{"formula": "monoclinic C2H3AgClN", "sg": "P21/m", "xc": "HSE06+D3(BJ)", "remark": "without LO-TO splitting", "maximum zone-center phonon frequency (no LO-TO splitting) [cm⁻¹]": 3148}
{"formula": "hexagonal CoGeN2", "sg": "P63/mmc", "xc": "r2SCAN", "density of states within about 0.2 eV of the Fermi energy [states/eV per atom]": 0.669}
{"formula": "rhombohedral Ga3AlBP5", "sg": "R3m", "xc": "HSE06", "conduction-band effective mass [mₑ]": 0.23}
{"formula": "tetragonal cesium sodium indium silicide CsNaIn2Si2", "sg": "P4mm", "xc": "HSE06", "theoretical band gap [eV]": 0.00}
{"formula": "Cd5STe4", "sg": "Imm2", "xc": "PBEsol", "volume [Å^3/atom]": 32.0}
{"formula": "orthorhombic Ga3AlAs2Sb2", "sg": "Cmm2", "xc": "vdW-DF-cx", "volume [Å^3/atom]": 25.9}
{"formula": "ε-indium(II) selenide", "case": "uniaxial strain ε = +0.5% along [11-20]", "xc": "RS-DDH", "theoretical band gap [eV]": 1.17, "measured": "unstrained InSe (P-6m2): band gap = 1.31 eV (4 K, near-band-edge photoluminescence peak)"}
{"formula": "BaLaNO", "sg": "R3m", "xc": "mBJ", "conduction-band effective mass [mₑ]": 0.72}
{"formula": "tetragonal ytterbium cobalt germanide YbCo2Ge2", "sg": "I4/mmm", "xc": "PBEsol", "remark": "doubtful: it relaxed to a cell whose proportions differ from the given one's by over 8%", "theoretical band gap [eV]": 0.00}
{"formula": "cubic InNbO4 (indium orthoniobate)", "sg": "F-43m", "xc": "SevenNet-0 (machine-learned potential)", "remark": "without LO-TO splitting", "maximum zone-center phonon frequency (no LO-TO splitting) [cm⁻¹]": 968, "measured": "InNbO4 (P2/c): highest zone-centre phonon = 817 cm⁻¹ (powder, Raman spectroscopy)"}
{"formula": "rhombohedral KBrCl2", "sg": "R-3m", "case": "cell parameters taken from RbBrCl2", "xc": "LDA", "static k value": 14.4}
{"formula": "tetragonal intermetallic V4PdZn", "sg": "P4/mmm", "case": "cell parameters taken from V4NiZn", "xc": "LDA", "density of states within about 0.2 eV of the Fermi energy [states/eV per atom]": 0.980}
{"formula": "Ga2AlPAs2", "sg": "I-4m2", "case": "+1.6% biaxial strain in the (001) plane", "xc": "r2SCAN", "E_strain [meV atom⁻¹]": 4.309, "average in-plane normal stress (+ tensile, − compressive) [GPa]": 1.998}
{"formula": "monoclinic K3RbGe2As4", "sg": "Cm", "xc": "AM05", "remark": "doubtful", "conduction-band effective mass [mₑ]": 0.98}
{"formula": "Heusler Co2MnGa", "sg": "Fm-3m", "case": "+2% biaxial strain in the (111) plane, other dimensions held", "xc": "PBEsol", "magnetization M [μ_B/atom]": 1.03, "measured": "unstrained Co2MnGa (cubic Heusler, Fm-3m): saturation moment per atom = 1.01 μB"}
{"formula": "orthorhombic Li3VS2Se2", "sg": "Cmm2", "xc": "PBEsol+DMFT", "maximum long-time d-shell magnetic moment in the paramagnetic phase [Bohr magnetons]": 0.000, "largest instantaneous d-shell magnetic moment [Bohr magnetons]": 1.703}